Co<sub>2</sub>Ni<sub>3</sub>Cu<sub>2</sub> [Cm, No. 8], uniaxial strain ∥ [001]: -1.6%; PBEsol; density of electronic states g(E) within roughly 0.2 eV on either side of the Fermi level: 1.102 states/eV per atom; spin polarization around the Fermi energy: -67.92 %; maximum local spin moment: 1.664 Bohr magnetons; strain energy: 1.497 meV per atom; uniaxial tensile stress (negative in compression): -2.799 GPa
PtZrSSe<sub>3</sub>, sheet, -1.5% equibiaxial in-plane strain; HSE06@PBE; theoretical E<sub>g</sub>^dir: 1.628 eV
Al6MoO12 [R-3], +3.38% shear strain between [11-20] and [1-100]; PBEsol; strain energy: 4.011 meV per atom; shear stress component: 4.211 GPa
In2GaN3 [Imm2]; LDA; volume per atom: 13.8 A^3/atom
Ga<sub>5</sub>PAs<sub>3</sub>Sb [Cm, No. 8]; PBEsol; harmonic mean of the directional hole effective masses: 0.067 m₀
YbZrWO6 [P4mm]; PET-OMat-S (machine-learned potential) (remark: without LO-TO splitting); ω<sub>max</sub>(Γ): 872 cm-1
SnCO<sub>4</sub> [R-3m, No. 166]; PBEsol; theoretical E<sub>g</sub>^dir: 1.703 eV
iron(III) phosphate-II; MACE-MPA-0 (machine-learned potential); volume per atom: 11.3 A^3/atom; vs lab value: FePO4 (P3121): volume = 13.73 Å³/atom (diffraction)
Au<sub>4</sub>InBi [R3, No. 146], biaxial ε<sub>∥</sub> = -3%, (0001) plane; PBEsol; volume per atom: 19.8 A^3/atom
Si<sub>2</sub>GeO<sub>6</sub> [C2, No. 5], uniaxial ε_[100] = +1.5%, ε<sub>⊥</sub> = 0; GLLB-SC; theoretical band gap: 7.80 eV
CsCl-type osmium monosilicide, sheared by +3% between the [110] and [001] axes; MACE-MPA-0 (machine-learned potential); lowest Γ-point phonon frequency excluding acoustic modes (imaginary reported as negative): 164.8 cm-1
Sc<sub>3</sub>GaH<sub>12</sub> [R-3m, No. 166]; PBEsol; lowest Γ-point phonon frequency excluding acoustic modes (imaginary reported as negative): -238.5 cm-1
W2SSe3 [P3m1]; GFN1-xTB (tight binding); volume per atom: 18.3 A^3/atom
YLuZr2O7 [Imma]; MACE-MPA-0 (machine-learned potential); lowest Γ-point phonon frequency excluding acoustic modes (imaginary reported as negative): -59.62 cm-1
Au<sub>8</sub>O<sub>3</sub>S [P-42m, No. 111], under biaxial strain of +1.6% in the (001) plane, other dimensions fixed; PBEsol; average distance from each atom to its closest neighbor: 2.079 Å; distance from sulfur to the closest atom in its first coordination shell: 2.245 Å; longest S–neighbour distance in the first coordination sphere: 2.245 Å
AuCuSn<sub>2</sub> [P-3m1, No. 164], biaxial ε<sub>∥</sub> = -1.5%, (0001) plane; PBEsol; ε<sub>⊥</sub> (normal to the (0001) plane): 1.153 %